Simulation summary

| crystal | symmetry | measured | method | result |
|---|---|---|---|---|
| Al$_2$Pt$_5$Gd | I4/mmm | a = 4.093, c = 15.011 Å (polycrystal, Guinier powder X-ray diffraction) | DFT (PBEsol) | density 15.74 g cm⁻³; mean nearest-neighbour distance 2.651 Å; lattice parameter a 4.080 Å; c-axis lattice parameter 15.04 Å; average Gd-site bond length (12 nearest neighbors) 2.943 Å |
| InSc$_2$YN$_4$ | P-42m | - | r2SCAN meta-GGA | density 4.647 g cm⁻³; mean nearest-neighbour distance 2.140 Å; lattice parameter a 4.977 Å; c-axis lattice parameter 5.043 Å; avg. distance from Sc to its 4 NNs 2.114 Å; avg. distance from In to its 4 NNs 2.196 Å |